{"compound": "trigonal Cs₂PtC₂", "space_group": "P3̄m1, No. 164", "system": "under uniaxial strain of +3% in the [0001] direction", "method": "PBEsol", "calculated smallest direct gap [eV]": 1.490}
{"compound": "hexagonal In₂ScAlO₆", "space_group": "P6̄m2, No. 187", "method": "SevenNet-0 (machine-learned potential)", "lowest optical phonon at the zone centre (negative if imaginary) [cm⁻¹]": 77.93}
{"compound": "HfV3O8", "space_group": "Pmmm", "method": "PET-OMat-S (machine-learned potential)", "remark": "without LO-TO splitting", "highest zone-center phonon frequency [cm-1]": 820}
{"compound": "PbSnO2", "system": "sheet, -0.75% uniaxial strain along a shortest lattice vector", "method": "HSE06", "calculated smallest direct gap [eV]": 3.424}
{"compound": "cubic elemental iron", "space_group": "Fm3̄m, No. 225", "method": "r²SCAN", "remark": "doubtful", "volume [Å³/atom]": 10, "experiment": "volume 11.58 Å³/atom (diffraction)"}
{"compound": "monoclinic ordered Si₀.₅Ge₀.₅", "space_group": "Cm, No. 8", "system": "+2% (001) biaxial strain", "method": "GFN1-xTB (tight binding)", "remark": "doubtful: the gap is so narrow that the bands may be inverted", "mean electron effective mass [m_e]": 0.27}
{"compound": "cubic Li₂AgPb", "space_group": "F4̄3m, No. 216", "method": "WC", "density of states within about 0.2 eV of the Fermi level [states/eV per atom]": 0.263, "mean Fermi velocity [10⁵ m/s]": 10.29}
{"compound": "Mn2MgB2", "space_group": "Cmmm", "method": "PBEsol", "density of states within about 0.2 eV of the Fermi level [states/eV per atom]": 0.644}
{"compound": "tetragonal FeCo₂Pd", "space_group": "P4mm, No. 99", "method": "EAM (force field)", "bulk modulus [GPa]": 173}
{"compound": "Zr3Ag3Sn2", "space_group": "P4mm", "method": "PBE", "calculated band gap [eV]": 0.0}
{"compound": "tetragonal Pt₅SnPb", "space_group": "P4/mmm, No. 123", "method": "r²SCAN", "density of states within about 0.2 eV of the Fermi level [states/eV per atom]": 0.263}
{"compound": "CaPt5", "space_group": "P6/mmm", "method": "PBEsol", "density [g/cm³]": 15.78, "mean distance to the nearest neighbour [Å]": 2.730, "lattice constant a [Å]": 5.313, "lattice constant c [Å]": 4.372, "mean distance from the Ca site to its 18 nearest neighbours [Å]": 3.316, "experiment": "a = 5.322, c = 4.368 Å"}